DFT results

DFT (r2SCAN) run on GaAl2N3 (P63mc), +0.5% biaxial strain in the (0001) plane (remark: without LO-TO splitting) finished: ω_max(Γ) = 863 cm⁻¹
DFT-PBEsol run on tetragonal HfPt8 (I4/mmm) (remark: without LO-TO splitting) finished: ω_max(Γ) = 173 cm⁻¹
GFN1-xTB (tight binding) run on brookite TiO2 (Pbca), +4.5% shear, axes [100] and [001] (remark: without LO-TO splitting) finished: ω_max(Γ) = 745 cm⁻¹ [experiment: unstrained TiO2 (rutile, P42/mnm): highest zone-centre phonon 826 cm⁻¹ (Raman-active B2g mode)]
DFT-PBEsol run on orthorhombic V2TaNbC4 (Pmm2) (remark: without LO-TO splitting) finished: ω_max(Γ) = 688 cm⁻¹
MACE-MPA-0 (machine-learned potential) run on cubic WMnFeAl (F-43m) (remark: without LO-TO splitting) finished: ω_max(Γ) = 342 cm⁻¹
hybrid DFT (HSE06) run on orthorhombic NbPt2 (Immm), +3% shear, axes [100] and [001] (remark: without LO-TO splitting) finished: ω_max(Γ) = 200 cm⁻¹
SevenNet-l3i5 (machine-learned potential) run on tetragonal BaEu4La (P4/mmm) (remark: without LO-TO splitting) finished: ω_max(Γ) = 84 cm⁻¹
GFN1-xTB (tight binding) run on orthorhombic In3PAs2 (Imm2) (remark: without LO-TO splitting) finished: ω_max(Γ) = 326 cm⁻¹
PET-OMAD-S (machine-learned potential) run on Ta2Ti3VC3 (P3m1) (remark: without LO-TO splitting) finished: ω_max(Γ) = 664 cm⁻¹
DFT-PBEsol run on monoclinic CsNaZnO2 (C2/c) (remark: without LO-TO splitting) finished: ω_max(Γ) = 496 cm⁻¹
DFT-PBEsol run on cubic NaAg3ZrSe4 (P-43m), biaxially strained by +1% in the (111) plane (remark: without LO-TO splitting) finished: ω_max(Γ) = 275 cm⁻¹
DFT-PBEsol run on hexagonal BaPt3Cu2 (P6/mmm) (remark: without LO-TO splitting) finished: ω_max(Γ) = 253 cm⁻¹
DFT-PBEsol run on monoclinic HfSn2PtS8 (C2/m), (100) plane strained biaxially by +3%, remaining dimensions unchanged (remark: without LO-TO splitting) finished: ω_max(Γ) = 325 cm⁻¹
optB88-vdW run on monoclinic SnPtS2Te2 (P2/m) (remark: without LO-TO splitting) finished: ω_max(Γ) = 290 cm⁻¹
GFN1-xTB (tight binding) run on hexagonal WMoS2Se2 (P-6m2) (remark: doubtful: it relaxed to a cell whose proportions differ from the given one's by over 8%; without LO-TO splitting) finished: ω_max(Γ) = 436 cm⁻¹
EAM (force field) run on tetragonal Pt4Cu (I4/mmm) (remark: without LO-TO splitting) finished: ω_max(Γ) = 216 cm⁻¹
CHGNet 0.3.0 (machine-learned potential) run on Ru2Si (Fm-3m), at 12 GPa (remark: without LO-TO splitting) finished: ω_max(Γ) = 326 cm⁻¹
SevenNet-l3i5 (machine-learned potential) run on hexagonal TiAg2Ga (P63/mmc) (remark: without LO-TO splitting) finished: ω_max(Γ) = 199 cm⁻¹
DFT (r2SCAN) run on rhombohedral LaBiSc2O6 (R3), in the unit cell of LaBiAl2O6 (remark: without LO-TO splitting) finished: ω_max(Γ) = 902 cm⁻¹
PET-OMat-S (machine-learned potential) run on tetragonal Zr5Co (P4/mmm), in the unit cell of Ti5Co (remark: without LO-TO splitting) finished: ω_max(Γ) = 300 cm⁻¹
SevenNet-l3i5+D3(BJ) (machine-learned potential) run on IrSF (P3m1), at 6 GPa (remark: without LO-TO splitting) finished: ω_max(Γ) = 439 cm⁻¹
hybrid DFT (HSE06) run on cubic SrPbFeBiO6 (F-43m) (remark: not the ground state; doubtful; without LO-TO splitting) finished: ω_max(Γ) = 754 cm⁻¹
DFT (r2SCAN) run on monoclinic In8SnPb (C2/m), biaxially strained by -1.6% in the (010) plane (remark: without LO-TO splitting) finished: ω_max(Γ) = 114 cm⁻¹
DFT-PBEsol run on hexagonal Cs3AgTe (P63/m) (remark: without LO-TO splitting) finished: ω_max(Γ) = 156 cm⁻¹
r2SCAN+D3(BJ) run on monoclinic BiSbSe2Te (P21/m) (remark: without LO-TO splitting) finished: ω_max(Γ) = 188 cm⁻¹ [experiment: BiSbSe2Te (alloy, R-3m): highest zone-centre phonon 186.6 cm⁻¹ (5 K, Raman)]
DFT (r2SCAN) run on tetragonal Ba2Au (I4/mmm) (remark: without LO-TO splitting) finished: ω_max(Γ) = 98 cm⁻¹
DFT-PBEsol run on rhombohedral Cd2Sn2ZnSe5 (R3m) (remark: without LO-TO splitting) finished: ω_max(Γ) = 207 cm⁻¹
hybrid DFT (HSE06) run on Ba2MgSeO6 (Fm-3m) (remark: without LO-TO splitting) finished: ω_max(Γ) = 704 cm⁻¹
MACE-MPA-0 (machine-learned potential) run on cubic HfZr3N (Pm-3m) (remark: without LO-TO splitting) finished: ω_max(Γ) = 446 cm⁻¹
PET-OMat-S (machine-learned potential) run on tetragonal MgIn2SnN4 (I-42m) (remark: without LO-TO splitting) finished: ω_max(Γ) = 591 cm⁻¹
vdW-DF3-opt2 run on rhombohedral Zr3Si3N8 (R-3m) (remark: without LO-TO splitting) finished: ω_max(Γ) = 870 cm⁻¹
DFT-PBEsol run on BaIrNiGa (R3m) (remark: without LO-TO splitting) finished: ω_max(Γ) = 234 cm⁻¹